PdNi3 (Cmmm) (-3.6% biaxial strain in the (100) plane) was studied in DFT-PBEsol, where its mean atomic volume equals 11.2 Å3/atom.
Within DFT-PBEsol, Ta2O5 (ditantalum pentoxide) (Cmmm) (-3.6% biaxial strain in the (001) plane) is found to have a mean atomic volume of 12.9 Å3/atom. In experiments on unstrained Ta2O5 (Pmmm), the volume is 12.73 Å³/atom (diffraction).
Zn3Au3GaSb (R3m) was studied in MACE-MPA-0 (machine-learned potential), where its mean atomic volume equals 19.0 Å3/atom.
Within DFT (LDA), Sn2GeSi (R3m) (-1% uniaxial strain along [0001]) is found to have a mean atomic volume of 27.0 Å3/atom.